First-principles data

We ran MACE-MPA-0 (machine-learned potential) on N$_2$OSiTi [Cm] and found that its Hill shear modulus is 56.48 GPa, its isotropic Young's modulus in the Voigt–Reuss–Hill (VRH) scheme is 142.0 GPa, its polycrystalline Poisson's ratio ν (Hill average) is 0.257, its isotropic aggregate V$_P$ is 7.564 km s⁻¹, its transverse acoustic velocity v$_T$ in polycrystalline form is 4.326 km s⁻¹ and its elastic-constant Debye temperature T$_D$ is 605.5 K.
When BaO$_6$Ru$_2$Sr [Amm2] is calculated with SevenNet-l3i5 (machine-learned potential), the Hill shear modulus is 61.82 GPa and the isotropic Young's modulus in the Voigt–Reuss–Hill (VRH) scheme is 161.3 GPa.
When ordered HgSe$_{0.5}$Te$_{0.5}$ [R3m] is calculated with PET-OMat-S+D3(BJ) (machine-learned potential), the Hill shear modulus is 13.26 GPa, the isotropic Young's modulus in the Voigt–Reuss–Hill (VRH) scheme is 36.12 GPa, the C11 is 66.75 GPa, the C12 is 34.45 GPa, the C13 is 29.61 GPa and the C33 is 70.80 GPa.
When Co$_2$NiO$_4$Pb [P2/m] is calculated with PET-MAD-S 1.6 (machine-learned potential), the Hill shear modulus is 82.84 GPa and the isotropic Young's modulus in the Voigt–Reuss–Hill (VRH) scheme is 217.0 GPa.
We ran MACE-MPA-0 (machine-learned potential) on Ge$_4$Ni$_2$PdPt [Pm] and found that its Hill shear modulus is 45.55 GPa, its isotropic Young's modulus in the Voigt–Reuss–Hill (VRH) scheme is 121.8 GPa, its polycrystalline Poisson's ratio ν (Hill average) is 0.336, its isotropic aggregate V$_P$ is 4.380 km s⁻¹, its transverse acoustic velocity v$_T$ in polycrystalline form is 2.175 km s⁻¹ and its elastic-constant Debye temperature T$_D$ is 292.8 K.
We ran SevenNet-0 (machine-learned potential) on FeMn$_2$Pd$_9$ [P4/mmm] and found that its Hill shear modulus is 36.09 GPa, its isotropic Young's modulus in the Voigt–Reuss–Hill (VRH) scheme is 97.24 GPa, its C11 is 131.7 GPa, its C12 is 95.60 GPa, its C13 is 93.85 GPa and its C33 is 125.5 GPa.
We ran PET-OMat-S (machine-learned potential) on B2 AlCo and found that its Hill shear modulus is 101.8 GPa, its isotropic Young's modulus in the Voigt–Reuss–Hill (VRH) scheme is 256.1 GPa, its C11 is 260.3 GPa, its C12 is 134.0 GPa and its C44 is 140.2 GPa. Measurements on AlCo (Pm-3m) find a Young's modulus of 300 GPa (B2, 250 K).
We ran GGA-PBE on AsIn$_3$P$_2$ [P3m1] (remark: doubtful) and found that its Hill shear modulus is 24.95 GPa, its isotropic Young's modulus in the Voigt–Reuss–Hill (VRH) scheme is 65.04 GPa, its C11 is 91.17 GPa, its C12 is 44.09 GPa, its C13 is 29.79 GPa and its C33 is 106.3 GPa.
We ran PET-OMat-S (machine-learned potential) on Heusler CuRh$_2$Sn and found that its Hill shear modulus is 65.17 GPa, its isotropic Young's modulus in the Voigt–Reuss–Hill (VRH) scheme is 173.8 GPa, its C11 is 223.1 GPa, its C12 is 148.7 GPa, its C44 is 94.79 GPa and its polycrystalline Poisson's ratio ν (Hill average) is 0.333.
We ran PET-OMat-S (machine-learned potential) on CoSiV [P-62m] and found that its Hill shear modulus is 99.03 GPa, its isotropic Young's modulus in the Voigt–Reuss–Hill (VRH) scheme is 253.8 GPa, its C11 is 316.9 GPa, its C12 is 114.9 GPa, its C13 is 154.6 GPa and its C33 is 261.5 GPa.
We ran PET-MAD-S 1.6 (machine-learned potential) on Li8GeO6 [P63cm] and found that its Hill shear modulus is 56.36 GPa, its isotropic Young's modulus in the Voigt–Reuss–Hill (VRH) scheme is 137.4 GPa, its C11 is 153.4 GPa, its C12 is 47.07 GPa, its C13 is 46.43 GPa and its C33 is 146.6 GPa.
When CrN$_2$Ta [P3m1] is calculated with PET-OMat-S (machine-learned potential), the Hill shear modulus is 43.65 GPa, the isotropic Young's modulus in the Voigt–Reuss–Hill (VRH) scheme is 122.0 GPa, the C11 is 267.9 GPa, the C12 is 174.4 GPa, the C13 is 150.2 GPa and the C33 is 312.6 GPa.
When GeMoSi [I4mm] is calculated with MACE-MPA-0 (machine-learned potential), the Hill shear modulus is 143.7 GPa, the isotropic Young's modulus in the Voigt–Reuss–Hill (VRH) scheme is 344.1 GPa, the C11 is 381.8 GPa, the C12 is 116.4 GPa, the C13 is 84.61 GPa and the C33 is 372.1 GPa.
When wurtzite AlN [P63mc] is calculated with r²SCAN, the Hill shear modulus is 132.8 GPa, the isotropic Young's modulus in the Voigt–Reuss–Hill (VRH) scheme is 329.1 GPa, the C11 is 408.6 GPa, the C12 is 138.3 GPa and the C13 is 105.1 GPa. In the lab, it shows a shear modulus of 130 GPa, a Young's modulus of 310 GPa (hexagonal), a C11 of 410 GPa (wurtzite, 300 K), a C12 of 140 GPa (hexagonal, single crystal, extracted by fitting measured SAW data, surface acoustic wave velocities) and a C13 of 99 GPa (wurtzite, 298 K).
We ran PET-MAD-S 1.6 (machine-learned potential) on AuGa$_2$ [Fm-3m] and found that its Hill shear modulus is 18.90 GPa, its isotropic Young's modulus in the Voigt–Reuss–Hill (VRH) scheme is 52.91 GPa, its C11 is 102.2 GPa, its C12 is 80.70 GPa, its C44 is 27.59 GPa and its polycrystalline Poisson's ratio ν (Hill average) is 0.400.
We ran MACE-MPA-0 (machine-learned potential) on Al$_{10}$NbW [P312] and found that its Hill shear modulus is 79.32 GPa, its isotropic Young's modulus in the Voigt–Reuss–Hill (VRH) scheme is 200.8 GPa, its C11 is 237.7 GPa, its C12 is 92.21 GPa, its C13 is 85.54 GPa and its C33 is 286.4 GPa.
We ran PET-OMat-S (machine-learned potential) on Fe2Pt2Ni [I4mm] and found that its Hill shear modulus is 44.99 GPa, its isotropic Young's modulus in the Voigt–Reuss–Hill (VRH) scheme is 125.2 GPa, its C11 is 235.6 GPa, its C12 is 155.2 GPa, its C13 is 187.2 GPa and its C33 is 200.3 GPa.
We ran GFN1-xTB (tight binding) on fluorite-type CoSi$_2$ [Fm-3m] and found that its Hill shear modulus is 43.21 GPa, its isotropic Young's modulus in the Voigt–Reuss–Hill (VRH) scheme is 119.7 GPa, its C11 is 216.6 GPa, its C12 is 152.0 GPa and its C44 is 52.49 GPa. Experimentally, it has a Young's modulus of 160 GPa, a C11 of 225 GPa (single crystal, 298 K, ultrasonic), a C12 of 138 GPa (single crystal, 298 K, ultrasonic) and a C44 of 84 GPa (single crystal, 298 K, ultrasonic).
When CsCl-type AgLa [Pm-3m] is calculated with PET-OMat-S (machine-learned potential), the Hill shear modulus is 19.05 GPa, the isotropic Young's modulus in the Voigt–Reuss–Hill (VRH) scheme is 50.47 GPa, the C11 is 74.16 GPa, the C12 is 34.91 GPa, the C44 is 18.68 GPa and the polycrystalline Poisson's ratio ν (Hill average) is 0.325. As measured, it has a C11 of 60.3 GPa (270 K, elastic constant measurement), a C12 of 43.2 GPa (270 K, elastic constant measurement) and a C44 of 20.9 GPa (270 K, elastic constant measurement).
We ran PET-OMat-S+D3(BJ) (machine-learned potential) on ordered In$_{0.25}$Ga$_{0.75}$Te [P3m1] and found that its Hill shear modulus is 16.72 GPa, its isotropic Young's modulus in the Voigt–Reuss–Hill (VRH) scheme is 41.73 GPa, its C11 is 65.23 GPa, its C12 is 21.46 GPa, its C13 is 12.01 GPa and its C33 is 38.49 GPa.
We ran GGA-PBE on alpha′-Ag3In [Pm-3m] and found that its Hill shear modulus is 20.60 GPa, its isotropic Young's modulus in the Voigt–Reuss–Hill (VRH) scheme is 56.86 GPa, its C11 is 91.59 GPa, its C12 is 73.08 GPa, its C44 is 34.90 GPa and its polycrystalline Poisson's ratio ν (Hill average) is 0.380. Experiment gives Ag3In (alloy, P63/mmc) a Young's modulus of 82.3 GPa (303 K, nanoindentation).
When ordered Sn$_{2.5}$Ge$_{0.5}$C$_2$ [R3m] is calculated with PET-OMAD-S (machine-learned potential) (remark: doubtful: it relaxed to a cell whose proportions differ from the given one's by over 8%), the Hill shear modulus is 42.21 GPa, the isotropic Young's modulus in the Voigt–Reuss–Hill (VRH) scheme is 111.3 GPa, the C11 is 164.5 GPa, the C12 is 65.27 GPa, the C13 is 73.41 GPa and the C33 is 168.2 GPa.
When ClOPr [P4/nmm] is calculated with PET-OMat-S (machine-learned potential), the Hill shear modulus is 32.65 GPa, the isotropic Young's modulus in the Voigt–Reuss–Hill (VRH) scheme is 85.31 GPa, the C11 is 133.8 GPa, the C12 is 47.39 GPa, the C13 is 54.57 GPa and the C33 is 89.80 GPa.
We ran PET-MAD-S 1.6 (machine-learned potential) on GePb$_3$ [P-4m2] and found that its Hill shear modulus is 14.36 GPa, its isotropic Young's modulus in the Voigt–Reuss–Hill (VRH) scheme is 38.21 GPa, its C11 is 57.76 GPa, its C12 is 23.79 GPa, its C13 is 30.81 GPa and its C33 is 50.69 GPa.